| Formula | Symmetry | Case | experiment | Theory | Remark | Result |
|---|---|---|---|---|---|---|
| SrRhO6Br | P312 | - | - | HSE06 | doubtful: two programs disagree under PBEsol | calculated direct band gap 2.915 eV |
| SrCrF4 | I4/mcm | spins alternating (101) planes | - | M05-2X | - | calculated direct band gap 8.314 eV; max. atomic spin moment ms 3.765 μ_B |
| Na2ZnF4 | I4/mmm | - | - | GW (G0W0@HSE06) | - | calculated direct band gap 9.936 eV |
| C24H14N2O2Te2 | P21/c | - | - | HSE06+D3 | - | calculated direct band gap 1.614 eV |
| ordered Ag2ZnSn0.5Si0.5O4 | P1 | -0.8% biaxial strain in the (100) plane | - | HSE06 | - | calculated direct band gap 1.689 eV; elastic strain energy 0.674 meV per atom; mean in-plane normal stress in the tension-positive convention -0.935 GPa |
| chalcopyrite CdGeAs2 | - | at 2 GPa | CdGeAs2 (I-42d) at ambient pressure: band gap 0.53 eV | evGW@r2SCAN | - | calculated direct band gap 0.702 eV |
| α-AgGaO2 | R-3m | +2.25% biaxial strain in the (0001) plane, other dimensions held | unstrained AgGaO2 (Pna21): band gap 2.2 eV (powder) | LDA | - | calculated direct band gap 1.682 eV |
| Ge1 O8 Sc1 Si1 Ta1 | I-4m2 | +2.4% biaxial strain in the (001) plane, other dimensions held | - | B3LYP | - | calculated direct band gap 5.766 eV |
| anosovite-type Ta3N5 | - | -3% uniaxial strain along [100] | - | PBEsol | - | calculated direct band gap 1.464 eV |
| Bi2 O6 Te1 | Cmce | at 6 GPa | - | HSE06 | - | calculated direct band gap 2.989 eV; median photon energy of the optical transitions 8.520 eV |
| In3GaTeSe2S | P2/m | +1.5% shear strain between [100] and [010] | - | HSE06+D3 | - | calculated direct band gap 1.191 eV; elastic strain energy 0.508 meV per atom; shear stress 0.369 GPa |
| Ir2 Sb2 Ta1 Y1 | Pmn21 | - | - | r2SCAN0 | - | calculated direct band gap 2.673 eV |